Calculations on TaHfWMo in P4mm with DFT-LDA yield a volume of 16.7 Å³/atom.
With DFT-LDA, we obtain for trigonal Mg<sub>2</sub>STe in P3m1, no. 156 (pressure: 4 GPa) a volume of 25.1 Å³/atom.
Calculations on BaCa2SeO6 in R-3 (+1% biaxial strain in the (0001) plane) with r2SCAN meta-GGA yield a strain normal to the (0001) plane of -0.544 %.
With rVV10, we obtain for orthorhombic AtBr<sub>3</sub>Hf<sub>4</sub>N<sub>4</sub> in Fmm2, no. 42 a volume of 22.7 Å³/atom.
Calculations on monoclinic Ag<sub>3</sub>CdPt<sub>6</sub> in Pm, no. 6 with r2SCAN meta-GGA yield a bulk modulus of 194 GPa.
With PET-OMAD-S (machine-learned potential), we obtain for cubic InSnTi<sub>6</sub> in Pm-3, no. 200 (remark: without LO-TO splitting) a highest zone-center phonon frequency of 274 cm-1.
Calculations on rhombohedral Cl<sub>6</sub>GeLi<sub>2</sub>Pb in R3, no. 146 with r2SCAN meta-GGA (remark: without LO-TO splitting) yield a highest zone-center phonon frequency of 302 cm-1.
Calculations on hexagonal FH<sub>4</sub>N in P6<sub>3</sub>mc, no. 186 with MS1 yield a volume of 10.2 Å³/atom. Experimentally, it has a volume of 10.17 Å³/atom (diffraction).
Calculations on TlCuS in P4/nmm (on the lattice of TlCuSe) with DFT-LDA yield a lowest optical phonon at the zone centre (negative if imaginary) of 25.01 cm⁻¹.
With r²SCAN+D3(BJ)-ATM, we obtain for cubic BaLu<sub>2</sub>O<sub>4</sub> in Fd-3m, no. 227 a formation energy of -3.57 eV/atom.
With HSE06 hybrid DFT, we obtain for hexagonal B<sub>6</sub>Hf<sub>2</sub>Si in P6/mmm, no. 191 (remark: without LO-TO splitting) a highest zone-center phonon frequency of 915 cm-1.
With r²SCAN+rVV10, we obtain for orthorhombic F<sub>3</sub>OW in Cmcm, no. 63 (+0.8% (100) biaxial strain) a strain normal to the (100) plane of -0.247 %.